Calculated properties

DFT (PBEsol) run on SnZnO₂ (No. 156) finished: volume = 15 Å³ per atom
PBE+D3(BJ) run on Nb2SSe2Te (P3m1), on the lattice of Mo2SSe2Te finished: calculated band gap = 0.0 eV
DFT (PBE) run on Y₃Ni₂Al₇ (No. 166) finished: largest spin moment on one atom = 0.000 μB
PET-OMat-S (machine-learned potential) run on MoTa₂VO₈ (No. 8), (001) in-plane biaxial strain of +0.5% finished: energy relative to the unstrained cell = 0.681 meV/atom, mean in-plane stress, positive in tension = 1.544 GPa
DFT (PBE) run on Ga₂Al₃P₂As₃ (No. 44) finished: hole mass (harmonic mean over directions) = 0.334 m_e
DFT (PBEsol) run on GaZn₂ (No. 139), at the lattice parameters of GaAl₂ finished: calculated band gap = 0.0 eV
PET-OMat-S (machine-learned potential) run on InGaN2 (P3m1) finished: formation energy = -0.2 eV per atom
r2SCAN meta-GGA run on ScCuOTe (No. 25) (remark: without LO-TO splitting) finished: highest zone-center phonon = 414 cm⁻¹
DFT (PBE) run on RhAl (P-6m2) finished: volume = 14 Å³ per atom
vdW-DF-cx run on tetragonal PbTiO3 (P4mm) finished: volume = 12 Å³ per atom; vs experiment: volume = 12.67 Å³/atom (158 K, diffraction)
BLYP run on γ-Si3N4 (Fd-3m) (remark: doubtful: it includes the strain energy of another functional's geometry) finished: energy relative to the P63/m structure = 271.5 meV/atom
GFN1-xTB (tight binding) run on GeSi₂C₂ (No. 160), at a pressure of 3 GPa finished: density of states within about 0.2 eV of the Fermi level = 0.240 states/eV per atom
r2SCAN meta-GGA run on PbSb2O6 (P-31m) (remark: without LO-TO splitting) finished: highest zone-center phonon = 659 cm⁻¹
PBE+D3(BJ) run on GaAl5As6 (Pmm2), +3% biaxial strain in the (001) plane finished: calculated band gap = 1.0 eV
DFT (PBE) run on face-centered cubic gold finished: bulk modulus = 139 GPa; vs experiment: bulk modulus = 169 GPa (298 K)
r2SCAN meta-GGA run on Cd4P6ICl (C2), +0.8% biaxial strain in the (010) plane finished: longest distance from P to its first shell of neighbours = 2.201 Å, strain normal to the (010) plane = -0.662 %
HSE06@PBE run on PbGe₅Si₁₀ (No. 1) (remark: doubtful: the step to a band edge, which was taken from another method's bands, may not hold here) finished: calculated smallest direct gap = 0.894 eV
MACE-MPA-0 (machine-learned potential) run on LiLaTi₂O₆ (No. 121) finished: lowest optical phonon at the zone centre (negative if imaginary) = -188.6 cm⁻¹
SevenNet-l3i5 (machine-learned potential) run on Hf3Si3N8 (R3) finished: shear modulus (Hill average) = 68.89 GPa, Young's modulus (Hill average) = 180.2 GPa, elastic constant C11 = 239.2 GPa, elastic constant C12 = 105.0 GPa, elastic constant C13 = 94.12 GPa, elastic constant C33 = 363.5 GPa
LAK run on hafnium germanate (No. 115) finished: calculated smallest direct gap = 2.006 eV
PBE+U run on Ni3Ta2O8 (P-1) finished: formation energy = -2.4 eV per atom
SCAN run on Pt₆Ge₂Si (No. 174) finished: volume = 15 Å³ per atom
LAK run on SnGeS₄ (No. 65) finished: formation energy = -0.2 eV per atom
DFT (PBEsol) run on Rb4HCl3 (Imma) finished: calculated band gap = 3.3 eV
MACE-MPA-0 (machine-learned potential) run on MoGeSi (No. 43) finished: formation energy = -0.3 eV per atom
DFT (PBE) run on MnZnOS (No. 156) (remark: without LO-TO splitting) finished: highest zone-center phonon = 428 cm⁻¹
DFT (PBEsol) run on MgGeSi₂P₄ (No. 82) finished: density of states within about 0.2 eV of the Fermi level = 0.224 states/eV per atom
rVV10 run on alpha-tin monoxide (No. 129), (001) in-plane biaxial strain of +2% finished: lattice constant a = 3.968 Å, lattice constant c = 4.851 Å, density = 5.857 g/cm³, mean distance to the nearest neighbour = 2.287 Å, shortest distance from O to its first shell of neighbours = 2.287 Å, longest distance from O to its first shell of neighbours = 2.287 Å; vs experiment: unstrained SnO (litharge type (B10), P4/nmm): a = 3.796 Å; unstrained SnO (tetragonal, P4/nmm): density = 6.45 g/cm³ (298 K)
DFT (PBE) run on manganese(II) oxide (No. 131) (remark: not the ground state) finished: magnetic moment = 1.6 μB per atom
DFT (PBEsol) run on Fe₃Co₂Mn (No. 65) finished: density of states within about 0.2 eV of the Fermi level = 0.811 states/eV per atom, spin polarisation near the Fermi level = 23.40 %, largest spin moment on one atom = 2.581 μB
SevenNet-0 (machine-learned potential) run on BaPbSi₂O₆ (No. 38) (remark: doubtful: it relaxed to a cell whose proportions differ from the given one's by over 8%) finished: formation energy = -2.4 eV per atom
DFT-LDA run on NbReS₂Se₂ (No. 187) finished: density of states within about 0.2 eV of the Fermi level = 0.703 states/eV per atom